formula & space group & case & functional & remark & result & experiment \\
\hline
InGa$_3$O$_6$ & R3 & - & LDA & - & lattice constant a 5.090 Å; lattice constant c 13.56 Å; density 6.877 g/cm³; mean distance to the nearest neighbour 1.940 Å; mean distance from Ga to its 6 nearest neighbours 1.997 Å & - \\
TaPO$_5$ & P4/nmm & - & GGA-PBEsol & - & volume 12.0 Å³ per atom & TaPO5 (P21/c): volume 14.08 Å³/atom (diffraction) \\
3R-MoS$_2$ & R3m & 2D sheet, 2 monolayers & GLLB-SC & - & calculated band gap 1.70 eV & - \\
MgZnSn$_2$O$_6$ & R3 & neutral zinc vacancy, 40 atoms per supercell, pure elements as reference & SevenNet-0+D3(BJ) (machine-learned potential) & - & defect formation energy 5.32 eV & - \\
Sn$_3$Si$_2$GeO$_{12}$ & P2 & - & r²SCAN & - & mean distance from Si to its 4 nearest neighbours 1.625 Å; mean distance from Ge to its 4 nearest neighbours 1.740 Å & - \\
AlSb & P3m1 & neutral antisite aluminum on the antimony sublattice, 36-atom supercell at +0.8% equibiaxial strain parallel to (0001), Al-rich growth conditions & LDA & doubtful: it includes the strain energy of another functional's geometry & defect formation energy 2.19 eV & - \\
L10 MnGa & - & (110) face, thickness t = 3.8 Å & LDA & - & work function 4.50 eV & - \\
GaAl$_5$N$_6$ & P31m & neutral oxygen interstitial, 36-site supercell & HSE06@PBE & - & calculated widest gap near the Fermi level 5.159 eV; calculated gap between filled and empty levels 5.159 eV & - \\